With r²SCAN+rVV10, we obtain for Im-3m Nb(110) on C2/c SrGa4O7(001) a closest atomic contact across the interface of 2.10 angstrom and an interface dipole of 1.37 eV.
Calculations on WFeB in Pnma with DFT-r2SCAN yield a crystal density of 13.25 g/cm³, an energy relative to competing phases of 14 meV/atom, an E_coh of 6.58 eV per atom and an electronic DOS g(EF) of 0.57 per eV per atom.
Calculations on NdSe(100) (Fm-3m) deposited on SrAgP(10-14) (P6_3/mmc), lattice match 2 with r²SCAN+rVV10 yield a closest atomic contact across the interface of 2.89 angstrom and an interface dipole of -0.384 eV.
Calculations on AgInSe2(110) (I-42d)/SiO2(100) (P4_12_12) with r²SCAN+rVV10 with HSE06 band edges yield a valence band discontinuity ΔEv (positive if higher in the film) of 2.81 eV and a conduction band discontinuity ΔEc (positive if higher in the film) of -3.87 eV.
With r²SCAN+rVV10, we obtain for Mg(0001) (P6_3/mmc) deposited on W(100) (Im-3m), lattice match 4 a work of separation (WoS) of 3.18 J m-2, a closest atomic contact across the interface of 2.74 angstrom and a contact potential of -0.353 eV.
Calculations on ScTe(10-11) (P6_3/mmc) deposited on BAs(110) (F-43m) with r²SCAN+rVV10 (remark: this method failed a lab check: work of separation) yield a work of separation (WoS) of 1.53 J m-2.
Calculations on altaite (PbTe) with HSE06 with spin-orbit coupling where it matters, at 300 K yield an electron density-of-states effective mass (HSE06) of 0.14 m₀.
With r²SCAN+rVV10, we obtain for Au(111) (Fm-3m) deposited on SrO2(001) (I4/mmm) a closest atomic contact across the interface of 2.86 angstrom and an interface dipole of 0.932 eV.
Calculations on Co(10-10) (P6_3/mmc) deposited on YPt2(100) (Fd-3m) with r²SCAN+rVV10 yield a work of separation (WoS) of 3.36 J m-2, a closest atomic contact across the interface of 2.41 angstrom and a contact potential of 0.426 eV.
Calculations on HfSSe on HfS3 with r²SCAN+rVV10 with HSE06 band edges yield a conduction band discontinuity ΔEc (positive if higher in the top layer) of -0.148 eV.
With r²SCAN+rVV10, we obtain for ZnS(111)A (F-43m) deposited on SrUO4(01-12) (R-3m), lattice match 2 a work of separation (WoS) of 1.03 J m-2, a closest atomic contact across the interface of 2.02 angstrom and an interface dipole of 0.962 eV.
With r²SCAN+rVV10 with HSE06 band edges, we obtain for P21/m HfSe3(001) on Pnma CaMnO3(001) a valence band discontinuity ΔEv (positive if higher in the film) of 1.46 eV and a conduction band discontinuity ΔEc (positive if higher in the film) of 0.375 eV.
With r²SCAN+rVV10, we obtain for PtSe2 monolayer supported on MoSi2(110) an unrelaxed separation energy per unit area of 1.11 J m-2, a height of the monolayer above the substrate surface of 2.62 angstrom, a WF of the contact of 4.11 eV and a shift of the vacuum level caused by the 2D overlayer of 0.735 eV.
Calculations on V2O5(001) (P2_1/m)/BN(110) (F-43m) with r²SCAN+rVV10 with HSE06 band edges yield a valence band discontinuity ΔEv (positive if higher in the film) of -1.44 eV and a conduction band discontinuity ΔEc (positive if higher in the film) of -4.40 eV.
Calculations on Ca4Sb2O(001) (I4/mmm)/RbBr(100) (Fm-3m), lattice match 2 with r²SCAN+rVV10 with HSE06 band edges yield a valence band discontinuity ΔEv (positive if higher in the film) of 3.03 eV and a conduction band discontinuity ΔEc (positive if higher in the film) of -0.966 eV.
With r²SCAN+rVV10, we obtain for SrMg(100) (Pm-3m) deposited on CsF(100) (Fm-3m) (remark: this method failed a lab check: work of separation) a work of separation (WoS) of 0.697 J m-2.
Calculations on BN on HfNCl with r²SCAN+rVV10 with HSE06 band edges (remark: this method failed a lab check: barrier for holes) yield a valence band discontinuity ΔEv (positive if higher in the bottom layer) of -0.820 eV.
Calculations on Zr2Ge2SbTe in P4mm with r²SCAN+rVV10 yield a first-step mass gain due to Mg uptake of 4.2 %.
Calculations on Ba0.5Pb0.5Zr0.5Hf0.5O3/SrHfO3 on PbHfO3(001) with a dielectric-dependent hybrid+SOC (remark: this method failed a lab check: barrier for electrons) yield a conduction band discontinuity ΔEc (positive if higher in the second layer) of 1.24 eV.
With r²SCAN+rVV10 with HSE06 band edges, we obtain for Fm-3m Al(110) on P21/c Ca3WO6(10-1), fit 3 (remark: this method failed a lab check: a barrier's change between two metals on one substrate) an electron injection barrier of 0.615 eV and a hole injection barrier of 4.00 eV.
Calculations on the TiSi(001) (Pnma)/LaOS(111) (Cmce) contact with r²SCAN+rVV10 with HSE06 band edges (remark: this method failed a lab check: a barrier's change between two metals on one substrate) yield an electron injection barrier of 1.79 eV and a hole injection barrier of 0.720 eV.
Experimentally, ZnSe (F-43m) has an electronic permittivity of 5.9. Calculations on ZnSe with DFT-r2SCAN yield an ε_elec from r2SCAN of 6.40.
With r²SCAN+rVV10 with HSE06 band edges, we obtain for the PtCoO2(0001) (R-3m)/CaZrO3(010) (Pnma) contact (remark: this method failed a lab check: a barrier's change between two metals on one substrate) an electron injection barrier of 2.63 eV and a hole injection barrier of 3.00 eV.
With r²SCAN+rVV10, we obtain for SrCaSn(001) (Pnma) deposited on FeS2(100) (Pa-3) a work of separation (WoS) of 1.07 J m-2, a closest atomic contact across the interface of 2.68 angstrom and an interface dipole of -2.14 eV.